Computed values

AuPO2 (R-3m, no. 166) by DFT-PBE → volume 13.4 Å³/atom
Pb4C3Ge (P-4m2, no. 115), at a pressure of 4 GPa by DFT-PBE → volume 21.3 Å³/atom
CoAgC2 (Amm2) by DFT-PBE → volume 10.9 Å³/atom
BaSnTi2O6 (Imm2, no. 44) by SevenNet-l3i5+D3(BJ) (machine-learned potential) → volume 13.0 Å³/atom
Sn3Ge2Si (Cm), -3.6% uniaxial strain along [100] by PET-MAD-S 1.6 (machine-learned potential) → volume 27.7 Å³/atom
CsRbZrF6 (P-3m1, no. 164), ordered P-3m1 structure with 100% unlike-atom pairs by DFT-PBE → volume 19.9 Å³/atom
TaNbP2 (Imm2, no. 44) by DFT-r2SCAN → volume 15.8 Å³/atom
Ga2Al2P3As (Cm, no. 8) by DFT-PBE → volume 21.5 Å³/atom
alpha′-Ag3In (Pm-3m), +1.6% biaxial strain in the (111) plane by DFT-PBE → volume 19.2 Å³/atom; vs experiment: unstrained Ag3In (Pm-3m): volume = 17.79 Å³/atom (diffraction)
ZrTaSiGe (Pmmm), at 4 GPa by PET-MAD-S 1.6 (machine-learned potential) → volume 16.9 Å³/atom
RuMoN2 (P-3m1, no. 164) by DFT-PBEsol → volume 9.7 Å³/atom
HfTa2NbC4 (R3m, no. 160) by PET-MAD-S 1.6 (machine-learned potential) → volume 11.4 Å³/atom
NaLiFe2F6 (Amm2, no. 38), uniaxial strain ε = -1% along [100] by SevenNet-l3i5 (machine-learned potential) (remark: doubtful: it relaxed to a cell whose proportions differ from the given one's by over 8%) → volume 11.9 Å³/atom
Al2SeS (P-3m1, no. 164) by MACE-MPA-0+D3(BJ) (machine-learned potential) → volume 23.1 Å³/atom
Au3InGe4 (P-3m1, no. 164) by PET-MAD-S 1.6 (machine-learned potential) → volume 20.8 Å³/atom
RuIn2 (Fddd, no. 70) by DFT-r2SCAN → volume 18.3 Å³/atom